Computed values

- SrScPt2Zn [#22]: r2SCAN meta-GGA calculated VBM–CBM gap 0.0 eV
- B1 strontium oxide: HISS+SOC calculated VBM–CBM gap 5.5 eV; vs experiment: band gap 5.8 eV
- Mg5STe4 [R3m]: MS1 calculated VBM–CBM gap 2.6 eV
- Mo3S2Se2Te2 [#156]: HSE06 hybrid DFT calculated VBM–CBM gap 0.0 eV
- ordered Sc0.25In0.25Al0.5N [#12], +1.6% biaxial strain in the (100) plane: DD-PBE0 calculated VBM–CBM gap 2.9 eV
- BaSrSn2N4 [I-4], +1% uniaxial strain along [110]: HSE06 hybrid DFT calculated VBM–CBM gap 2.3 eV
- ZnAl2Se4 [I-42m], -2% biaxial strain in the (110) plane: r2SCAN meta-GGA calculated VBM–CBM gap 2.5 eV; vs experiment: unstrained ZnAl2Se4 (I-4): band gap 3.52 eV (13 K, optical energy gap)
- Cd2SiS4 [#121], +2% uniaxial strain along [100]: r²SCANh calculated VBM–CBM gap 3.2 eV
- Si2C3 [#119]: HSE06 hybrid DFT calculated VBM–CBM gap 2.1 eV
- ordered ZrPdAgIn0.5Al0.5 [#115]: DFT-LDA calculated VBM–CBM gap 0.0 eV
- Ag2InSn [#38]: HSE06 hybrid DFT calculated VBM–CBM gap 0.0 eV
- NaO2Cl [#15], +0.5% uniaxial strain along [001]: DFT-LDA calculated VBM–CBM gap 2.2 eV